| compound | space group | case | functional | remark | result | observed |
|---|---|---|---|---|---|---|
| AuLiCuPSe4 | #82 | - | HSE06 | - | calculated band gap 1.43 eV | - |
| SrMg2Sn2 | I4/mmm | - | rev-vdW-DF2 | - | density of states within about 0.2 eV of the Fermi level 0.385 states/eV per atom | - |
| Ba2Pb3SnS6 | #5 | - | PBEsol | - | volume 27.5 Å³ per atom | - |
| TaWCN | Pmm2 | - | PBEsol | doubtful | resistivity at 300 K 20.4 μΩ cm | - |
| Mg3HgZn2S2Se4 | #1 | - | PET-OMat-S+D3(BJ) (machine-learned potential) | - | volume 24.1 Å³ per atom | - |
| Sn2Si3Ge3 | #6 | - | HSE06 | - | longitudinal speed of sound in a polycrystal 5.453 km/s; transverse speed of sound in a polycrystal 3.287 km/s; elastic Debye temperature 372.0 K | - |
| MgBeZn2Te4 | #160 | (10-10) biaxial strain, ε_∥ = -2.4%, ε_⊥ = 0 | MACE-MPA-0 (machine-learned potential) | - | energy relative to the unstrained cell 12.65 meV/atom; mean in-plane stress, positive in tension -3.040 GPa | - |
| Sc7AlN8 | #139 | - | TASK | - | calculated smallest direct gap 0.928 eV | - |
| CrCu3Te4 | #215 | - | PBEsol | - | elastic constant C44 17.04 GPa; highest zone-centre vibration of the computed cell 268.5 cm⁻¹; largest spin moment on one atom 1.540 μB; Poisson's ratio (Hill average) 0.274; longitudinal speed of sound in a polycrystal 2.813 km/s; transverse speed of sound in a polycrystal 1.569 km/s | - |
| NbWS3Se | #156 | - | HSE06+D3(BJ) | - | density of states within about 0.2 eV of the Fermi level 0.351 states/eV per atom; shear modulus (Hill average) 47.52 GPa; Young's modulus (Hill average) 117.0 GPa; elastic constant C11 237.7 GPa; elastic constant C12 57.98 GPa; elastic constant C13 10.97 GPa | - |
| Nb3In | #63 | - | PBEsol | - | formation energy -0.03 eV per atom | - |
| Pt3Cd | Pm-3m | +1.6% biaxial strain in the (001) plane | HSE06 | - | volume 16.1 Å³ per atom | - |
| V5Mo2 | I4/mmm | on the lattice of Ta5Mo2 | LDA | - | density of states within about 0.2 eV of the Fermi level 1.702 states/eV per atom | - |
| ZrGe3Si2N8 | #166 | - | HSE06 | - | calculated band gap 2.53 eV | - |
| β-NaFeO2-type ZnGeN2 | - | - | r2SCAN | without LO-TO splitting | highest zone-center phonon frequency 785 cm⁻¹ | highest zone-centre phonon 785.9 cm⁻¹ (single crystal, polarized micro-Raman) |
| TaNbPd2 | #99 | - | r2SCAN | - | density of states within about 0.2 eV of the Fermi level 0.644 states/eV per atom; mean Fermi velocity 4.128 10⁵ m/s | - |
| RbBrF6 | R-3m | - | DD-RSH-CAM | - | calculated smallest direct gap 8.139 eV | - |
| Pb3HgSe3Te | #160 | - | PBEsol | doubtful: the cell is unstable against strain in DFT | elastic constant C11 58.33 GPa; elastic constant C12 63.72 GPa; elastic constant C13 44.32 GPa; elastic constant C33 71.85 GPa; elastic constant C44 -7.97 GPa | - |
| ZrAl2Ge | #139 | - | rev-vdW-DF2 | - | formation energy -0.49 eV per atom | - |
| Ru2ZrGe | P4/mmm | - | HSE06 | - | calculated band gap 0.00 eV | - |
| Sr2AlNbO6 | Fm-3m | - | r2SCAN+D3(BJ)-ATM | - | lowest optical phonon at the zone centre (negative if imaginary) 41.46 cm⁻¹; mean electronic relative permittivity 4.238; long-wavelength refractive index (mean over directions) 2.059; birefringence (extraordinary less ordinary index) 0.000 | - |
| MoCu2Ni | #123 | - | PBEsol | - | formation energy 0.39 eV per atom | - |
| Ru5IrNi3 | #157 | - | AM05 | - | volume 12.5 Å³ per atom | - |
| Ta2W2Ir | I4/mmm | - | r2SCAN | without LO-TO splitting | highest zone-center phonon frequency 196 cm⁻¹ | - |
| GaAl6BN8 | #115 | - | M06-HF | - | calculated band gap 9.97 eV | - |
| RuNi3Al4 | #229 | - | PET-OMat-S (machine-learned potential) | - | bulk modulus 171 GPa | - |
| wurtsalt ZnZrN2 | #156 | - | PBEsol | - | volume 12.1 Å³ per atom | - |
| Zr2IClBr4 | #6 | - | r2SCAN+D3(BJ) | - | volume 32.3 Å³ per atom | - |
| AgYAl | #194 | - | LDA | - | density of states within about 0.2 eV of the Fermi level 0.616 states/eV per atom | - |
| Ti3CuAl2 | #156 | - | PBEsol | - | density of states within about 0.2 eV of the Fermi level 0.980 states/eV per atom; shear modulus (Hill average) 25.49 GPa; Young's modulus (Hill average) 71.03 GPa; elastic constant C11 125.8 GPa; elastic constant C12 106.9 GPa; elastic constant C13 81.64 GPa | - |
| Ca2AuN | #160 | - | mBEEF | - | mean electron effective mass 0.20 electron masses | - |
| LiAuCl2 | I-42d | - | PBEsol | doubtful | mean electronic relative permittivity 4.048; long-wavelength refractive index (mean over directions) 2.012 | - |